- ScCo2Sn (space group Fm-3m): r2SCAN meta-GGA max. atomic moment 1.31 μB, magnetization 0.00 T, abs(P(E_F)) 0.00 %, energy change from FM to the most stable non-FM ordering -57 meV per magnetic atom [lab value: ordered moment 0.55 μB (for Co, magnetization at 5 K), saturation moment per atom 0.255 μB (at 4.2 or 5 K)]
- Cu4MnSe4 (space group I-42m): HSEsol (remark: the magnetic order is undecided) max. atomic moment 3.97 μB, magnetization 0.20 T, energy change from FM to the most stable non-FM ordering 49 meV per magnetic atom